First-principles data

Compound	Symmetry	Case	Theory	Remark	Result	measured
Au$_{2}$AgCu	P4/mmm, #123	-	r2SCAN+D3(BJ)	-	density of states N(E) averaged over approximately E$_{F}$ ± 0.2 eV 0.263 states/eV per atom; mean Fermi velocity ⟨v$_{F}$⟩ 11.48 10⁵ m/s	-
Rb$_{3}$OI	Pm$\bar{3}$m, #221	-	HSE	-	theoretical band gap 1.73 eV	-
Mn$_{2}$RuAl$_{3}$	P4/mmm, #123	-	HSE	-	density of states N(E) averaged over approximately E$_{F}$ ± 0.2 eV 0.220 states/eV per atom; spin polarization P close to the Fermi level -34.66 %; largest on-site spin moment 3.999 μB	-
CoSb2	I4/mcm	-	MACE-MPA-0 (machine-learned potential)	-	bulk elastic modulus 110 GPa	-
Ta$_{3}$W$_{2}$V	P4/mmm, #123	-	r²SCAN	-	density ρ 16.14 g/cm3; mean NN distance 2.771 Å; unit cell dimension a 3.215 Å; cell length c 9.566 Å; mean V-site bond distance (CN = 8) 2.761 Å	-
MgPbP$_{2}$	I$\bar{4}$2d, #122	constrained to the MgGeP$_{2}$ lattice	vdW-DF-cx	-	theoretical minimum direct band gap 0.952 eV	-
NaAg$_{4}$Cl$_{5}$	I4/mmm, #139	+0.75% uniaxial deformation along [001]	GFN1-xTB (tight binding)	-	E$_{strained}$ − E$_{unstrained}$ 0.270 meV atom⁻¹; axial stress under uniaxial loading (tensile positive) 0.542 GPa	-
BaCd$_{2}$AgGe	I4mm, #107	-	r²SCAN	-	electron-phonon resistivity at 300 K 20.8 μΩ-cm	-
Rb$_{2}$CdZnF$_{6}$	Fm$\bar{3}$m, #225	-	BEEF-vdW	-	mean atomic volume 16.9 Å³ per atom	-
W$_{5}$MoSi$_{2}$	P$\bar{4}$m2, #115	-	r²SCAN	-	electron-phonon resistivity at 300 K 14.0 μΩ-cm	-
SrRhSi	P4/nmm, #129	constrained to the SrCoSi lattice	HSE	-	min. optical phonon freq. at Γ (imag. as negative) 96.21 cm^-1	-
TaVAu$_{6}$	Cmmm, #65	-	GGA-PBEsol	-	mean atomic volume 16.6 Å³ per atom	-
GaAl$_{3}$N$_{3}$Sb	P3m1, #156	-	r2SCAN+rVV10	-	unit cell dimension a 3.098 Å; cell length c 13.90 Å; density ρ 4.518 g/cm3; mean NN distance 2.007 Å	-
PrAuSn	P63mc	on the lattice of PrAuGe	PBEsol+U	doubtful: the run may have ended in a false, metastable or unconverged electronic or spin state	density of states N(E) averaged over approximately E$_{F}$ ± 0.2 eV 1.557 states/eV per atom; spin polarization P close to the Fermi level 84.50 %; largest on-site spin moment 2.271 μB	-
HfRhPt	P6$_{3}$/mmc, #194	-	GGA-PBEsol	-	bulk resistivity × MFP, basal plane 18.95 10⁻¹⁶ Ω m²; product of resistivity and electron mean free path along the c direction 10.29 10⁻¹⁶ Ω m²; VRH Poisson's ratio 0.386; aggregate compressional wave velocity V$_{P}$ 4.269 km/s; polycrystalline transverse sound velocity 1.837 km/s; Debye temperature from elastic constants 245.1 K	-
CdLa3O	Pm-3m	+1% uniaxial strain along [110]	HSE	-	min. optical phonon freq. at Γ (imag. as negative) 73.47 cm^-1	-
Hf2RhAg3	P4mm	-	r²SCAN	-	density ρ 12.19 g/cm3; mean NN distance 2.802 Å; unit cell dimension a 3.477 Å; cell length c 8.827 Å; mean Ag-site bond distance (CN = 10) 2.894 Å	-
SrAgBi	I41md	at 1 GPa	GGA-PBEsol	-	min. optical phonon freq. at Γ (imag. as negative) 23.78 cm^-1	-
Mg$_{2}$LaScMn$_{4}$Al$_{2}$	C222, #21	-	PET-OMat-S (machine-learned potential)	-	mean atomic volume 18.3 Å³ per atom	-
CdInAsS	R3m, #160	under uniaxial strain of +1.5% in the [0001] direction, other dimensions fixed	B3PW91	-	theoretical band gap 0.97 eV	-
SnGeSi$_{2}$O$_{8}$	P2/m, #10	-	AM05	-	theoretical minimum direct band gap 2.344 eV	-
ZnMoN$_{2}$	P6$_{3}$/mmc, #194	(0001) biaxial strain, ε = +1%	HSE12	-	theoretical band gap 1.23 eV	-
KAgSe	Cmcm, #63	-	r²SCAN	-	mean atomic volume 29.3 Å³ per atom	KAgSe (P4/nmm): volume 25.84 Å³/atom (diffraction)
LaScS$_{2}$	R$\bar{3}$m, #166	constrained to the LaYS$_{2}$ lattice	SevenNet-l3i5 (machine-learned potential)	without LO-TO splitting	highest phonon wavenumber at q = 0 (without LO–TO splitting) 272 cm^-1	-
ilmenite-type zinc metagermanate	-	-	HSE	-	theoretical band gap 4.42 eV	-
CuInSO	C2/m, #12	-	AM05	-	ΔH$_{f}$ -0.69 eV atom⁻¹	-
NiAu3	I4/mmm	-	GGA-PBEsol	-	density of states N(E) averaged over approximately E$_{F}$ ± 0.2 eV 0.574 states/eV per atom; mean Fermi velocity ⟨v$_{F}$⟩ 5.554 10⁵ m/s; direction-averaged Drude plasma frequency 6.180 eV; Drude plasma frequency for light polarized in the basal plane 6.182 eV; c-axis Drude plasma frequency 6.175 eV; direction-averaged ρλ 9.043 10⁻¹⁶ Ω m²	-
BaCaNiSbO6	F-43m	-	GGA-PBEsol	doubtful: the cell and its end members may not have kept one structure	energy of mixing ΔE$_{mix}$ (reference states: Ba$_{2}$NiSbO$_{6}$ and Ca$_{2}$NiSbO$_{6}$, both in space group Fm$\bar{3}$m) 17.72 meV atom⁻¹	-
InAl3NAs3	P3m1	-	HSE	-	theoretical band gap 0.00 eV	-
BaSrAuSb	F$\bar{4}$3m, #216	-	rSCAN	-	mean atomic volume 33.2 Å³ per atom	-
KSrIrH$_{6}$	F$\bar{4}$3m, #216	-	SevenNet-l3i5 (machine-learned potential)	-	aggregate compressional wave velocity V$_{P}$ 3.611 km/s; polycrystalline transverse sound velocity 1.692 km/s; Debye temperature from elastic constants 241.2 K	-
Sc$_{4}$PAs$_{3}$	Cmmm, #65	-1.5% uniaxial deformation along [010]	r²SCAN	-	longest As bond length in the first coordination shell 2.751 Å; average transverse strain 0.225 %	-